Within r2SCAN meta-GGA, Fe2PdMn (P3m1) (+1% biaxial strain in the (0001) plane) (remark: not the ground state) is found to have an average DOS within approximately ±0.2 eV of the Fermi level of 0.873 states/eV per atom, a mean carrier speed at the Fermi energy of 2.817 10⁵ m/s, a spin polarisation near the Fermi level of -66.20 % and a max. atomic spin moment ms of 3.409 Bohr magnetons. SiSe2 (P3121) was studied in r2SCAN meta-GGA, where its energy relative to the P6222 phase equals -153.8 meV atom⁻¹. Within DFT (PBEsol), Cu2ZnSnSe4 (I-42m) (+1% biaxial strain in the (100) plane) is found to have an energy relative to the unstrained structure of 0.892 meV atom⁻¹ and an average in-plane stress (tensile positive) of 0.669 GPa. tetra-auricupride (CuAu) was studied in EAM (force field), where its bulk elastic modulus equals 123 GPa. When CuAu (alloy, Fm-3m) is measured, the bulk modulus is 163 GPa ((C11+2C12)/3 from measured elastic constants). Within r2SCAN meta-GGA, hexagonal-diamond Ge (P63/mmc) (-0.75% biaxial strain in the (0001) plane) is found to have an energy relative to the unstrained structure of 1.568 meV atom⁻¹ and an average in-plane stress (tensile positive) of -1.484 GPa. Sn2TiHfO8 (P3m1) (uniaxial strain ∥ [0001]: +0.5%) was studied in DFT (PBEsol) (remark: doubtful), where its me* equals 5.48 m_0. Within LAK, AlOsBa2O6 (Fm-3m) (remark: not the ground state; doubtful: a missing or small moment may come from starting with too little spin, or none) is found to have a net magnetization of 0.00 μB per atom. Sn7Si3 (Imm2) (-2% biaxial strain in the (001) plane) was studied in PET-OMAD-S (machine-learned potential), where its cell volume per atom equals 23.5 Å³ per atom. Within PET-OMat-S (machine-learned potential), PdSi (F-43m) (pressure: 12 GPa) (remark: without LO-TO splitting) is found to have a highest-frequency Γ mode without LO–TO splitting of 389 1/cm. Within PET-OMAD-S (machine-learned potential), cubic SrHfO3 (Pm-3m) is found to have a lowest Γ-point phonon frequency excluding acoustic modes (imaginary reported as negative) of -49.54 1/cm. rutile MgF2 (+1.6% [110] uniaxial strain, lateral dimensions fixed) was studied in vdW-DF-C09, where its me* equals 0.52 m_0. Within PET-OMAD-S (machine-learned potential), CdNaP (P63mc) is found to have a bulk elastic modulus of 32 GPa.